Q: What does DFT (PBE) give for Ge3Si3N8 (R3) (+2.4% biaxial strain in the (10-10) plane) (remark: doubtful)?
A: The hole mass (harmonic mean over directions) is 1.293 m_e and the energy relative to the unstrained cell is 16.16 meV/atom.

Q: What does mBJ give for beta-cristobalite SiO2 (Fd-3m) (+0.5% (111) biaxial strain)?
A: The calculated smallest direct gap is 8.850 eV.
When unstrained SiO2 (P42/mnm) is measured, the optical gap is 8.75 eV (single crystal, 290 K, optical absorption threshold).